Simulation summary

According to SevenNet-0 (machine-learned potential), La2Ni4Zn3Ge3 (P6/mmm) (-2.4% biaxial strain in the (0001) plane) has a volume of 17 Å³/atom.
According to optB88-vdW, tantalum(IV) carbide (P-6m2) (on the lattice of TaN) has a density of states within about 0.2 eV of the Fermi level of 0.744 states/eV per atom and a mean Fermi velocity of 4.017 10⁵ m/s.
At the DFT (PBE) level, cuprite red copper oxide shows a lowest optical phonon at the zone centre (negative if imaginary) of 36.79 cm⁻¹.
According to DFT (PBE), WMo (Cmmm) has a density of states at the Fermi level of 0.520 states/eV per atom and a mean Fermi velocity of 7.918 10⁵ m/s.
In the lab, unstrained InAs (F-43m) shows a highest zone-centre phonon of 214.8 cm⁻¹. At the GFN1-xTB (tight binding) level, cubic indium monoarsenide (F-43m) (-0.75% uniaxial strain along [111]) (remark: without LO-TO splitting) shows a top optical phonon of 230 cm-1.
At the revPBE level, cubic CsO4Cl (+1.2% biaxial strain in the (111) plane) shows a calculated band gap of 5.2 eV.
At the DFT (PBEsol) level, LiAlO2 (P41212) (+1% biaxial strain in the (001) plane) shows a hole mass (harmonic mean over directions) of 2.574 m_e, an energy relative to the unstrained cell of 0.806 meV/atom and a mean in-plane stress, positive in tension of 1.522 GPa.
According to DFT (PBE), Si3C5 (P-43m) (-1.5% biaxial strain in the (001) plane) has a lowest optical phonon at the zone centre (negative if imaginary) of 379.0 cm⁻¹.
According to MACE-MPA-0+D3(BJ) (machine-learned potential), RbKCd2F6 (Fm-3m) has a volume of 18 Å³/atom.
At the PBE+D3 level, fcc lanthanum(III) hydride shows a volume of 10 Å³/atom.
At the HSE06@PBE level, disodium disilicate (Ccc2) shows a calculated smallest direct gap of 6.188 eV.
At the PBEsol+U level, CaCoF4 (Cmmm) shows a volume of 13 Å³/atom.